{"formula": "orthorhombic Sc2PbS4", "sg": "Pnma, orthorhombic", "case": "+1% strain applied along the [001] axis", "xc": "DFT-PBE", "maximum distance from Sc to its first-shell neighbors [Å]": 2.664, "mean transverse normal strain [%]": -0.335}
{"formula": "rhombohedral SbFeNi2O6", "sg": "R3, rhombohedral", "case": "+2% (0001) biaxial strain, out-of-plane dimension fixed", "xc": "DFT-PBE", "remark": "doubtful", "density of states within about 0.2 eV of the Fermi energy [states/eV per atom]": 0.242, "spin polarization near E_F [%]": -99.82, "strain-induced change in total energy [meV/atom]": 10.28}
{"formula": "rhombohedral MgZn3SnO6", "sg": "R3m, rhombohedral", "case": "-0.5% strain applied along the [1-100] axis", "xc": "DFT-PBE", "strain-induced change in total energy [meV/atom]": 0.127, "tension-positive uniaxial stress [GPa]": -0.594}
{"formula": "half-Heusler TmNiSb", "xc": "DFT-r2SCAN", "mean atomic volume [Å³/atom]": 20.8, "lab value": "volume 20.26 Å³/atom (diffraction)"}